## Mo2W3 in Fmmm, no. 69, +2% biaxial strain in the (001) plane, other dimensions held
DFT (PBEsol) results
electronic density of states near the Fermi level (within about 0.2 eV): 0.525 states/eV per atom
E(ε) − E(0): 25.66 meV/atom
mean in-plane stress (negative in compression): 12.85 GPa

## Sn2SSe3 in P-3m1
DFT (LDA) results
orientationally averaged effective hole mass (harmonic average): 0.539 m_0

## WNbS4, 2D sheet
DFT (PBE) results
mean nearest-neighbour (NN) spacing: 2.431 angstrom
thickness between the outermost atoms: 3.137 angstrom
a-axis length: 3.273 angstrom
cell length b: 5.685 angstrom
mean distance between the tungsten site and the 6 closest atoms: 2.429 angstrom

## Nb2MoCN2 in P-6m2, no. 187
DFT (PBE) results
electronic density of states near the Fermi level (within about 0.2 eV): 0.317 states/eV per atom

## ZrHf3O8 in Cmmm, +5.4% shear strain between [001] and [100]
DFT (LDA) results
effective mass of electrons: 0.79 m_0

## NbRuSr2O6 in I4/m, no. 87, -1% uniaxial strain along [110]
DFT (PBEsol) results
cell parameter along the c axis: 7.972 angstrom
crystal density: 6.287 g/cc
mean nearest-neighbour (NN) spacing: 2.102 angstrom
shortest Sr–X distance (X in the first shell): 2.624 angstrom
largest Sr–ligand distance in the first coordination shell: 2.990 angstrom
average transverse strain: 0.214 %

## Sn2VSe6 in P-3m1, no. 164
DFT (PBE) results
total magnetic moment per atom: 0.13 μ_B/atom

## Ga8FeLu2 in P4/mmm, no. 123
DFT (PBE) results
electronic density of states near the Fermi level (within about 0.4 eV): 0.413 states/eV per atom

## Co6MgGe6 in P6/mmm, no. 191, +1.2% uniaxial strain along [11-20]
DFT (PBEsol) results
cell volume per atom: 12.7 Å³/atom
observed: unstrained Co6MgGe6 (P6/mmm): volume 13.27 Å³/atom (diffraction)

## AlGaO3 in R3c, no. 161, at 10 GPa
WC results
orientationally averaged effective hole mass (harmonic average): 1.491 m_0

## Bi2Au3PS6 in P-3m1, no. 164
MACE-MPA-0 (machine-learned potential) results
formation energy from the elements: 0.08 eV per atom

## Hg2AsF in P-6m2, -1.5% biaxial strain in the (0001) plane
DFT (PBE) results
a-axis length: 4.522 angstrom
cell parameter along the c axis: 5.435 angstrom
crystal density: 8.543 g/cc
mean nearest-neighbour (NN) spacing: 2.611 angstrom
shortest As–X distance (X in the first shell): 2.611 angstrom
largest As–ligand distance in the first coordination shell: 2.717 angstrom

## beta-GaSe in P63/mmc
DFT (LDA) results
remark: doubtful: it includes the strain energy of another functional's geometry
energy relative to the P-6m2 phase: 0.41 meV/atom

## SnGe in I-4m2, no. 119, at 2 GPa
DFT (PBEsol) results
(V − V0)/V0: -2.736 %

## B3 aluminum antimonide
PBEsol+D3(BJ) results
GH: 29.45 GPa
isotropic Young's modulus in the Voigt–Reuss–Hill (VRH) scheme: 75.55 GPa
elastic stiffness coefficient c11: 84.63 GPa
elastic stiffness coefficient c12: 44.69 GPa
elastic stiffness coefficient c44: 38.20 GPa
observed: shear modulus 33 GPa (polycrystal, 298 K), Young's modulus 83 GPa (polycrystal, 298 K), C11 89.4 GPa (cubic ZnS structure), C12 44.27 GPa (single crystal, 300 K), C44 41 GPa

## SiGe in P3m1
DFT (PBEsol) results
compression modulus: 82 GPa

## Ag3Sb in Pmm2
PET-OMAD-S (machine-learned potential) results
cell volume per atom: 18.9 Å³/atom
observed: volume 18.93 Å³/atom (diffraction)

## Ge4SSe3 in Pm, no. 6, -0.5% uniaxial strain along [010]
rev-vdW-DF2 results
largest S–ligand distance in the first coordination shell: 2.501 angstrom
average transverse strain: 0.224 %

## SnMgGe2N4 in Cm, no. 8
DFT (LDA) results
calculated VBM–CBM gap: 0.82 eV

## MnLi2O2 in Immm, no. 71
MACE-MPA-0 (machine-learned potential) results
remark: not the ground state; doubtful: it relaxed to a cell whose proportions differ from the given one's by over 8%
GH: 38.45 GPa
isotropic Young's modulus in the Voigt–Reuss–Hill (VRH) scheme: 97.13 GPa
νH: 0.263
longitudinal sound velocity vl (polycrystalline): 6.239 km/s
polycrystalline transverse sound velocity: 3.538 km/s
ΘD (elastic): 528.2 K

## HgZn5Te6 in P3m1, no. 156
Stillinger-Weber (force field) results
elastic stiffness coefficient c44: 16.57 GPa

## PbO in Pmn21, -0.75% biaxial strain in the (010) plane
HSE06@PBE results
calculated VBM–CBM gap: 2.57 eV
observed: unstrained PbO (phase not stated): band gap 2.8 eV

## Li3NaH4 in Pmmm, no. 47, +1.5% biaxial strain in the (100) plane, other dimensions held
mBJ results
calculated minimum direct energy gap: 5.721 eV

## MoW3Te8 in Pmm2, no. 25
rev-vdW-DF2 results
a-axis length: 3.536 angstrom
cell length b: 14.10 angstrom
cell parameter along the c axis: 6.125 angstrom
crystal density: 9.073 g/cc
mean nearest-neighbour (NN) spacing: 2.735 angstrom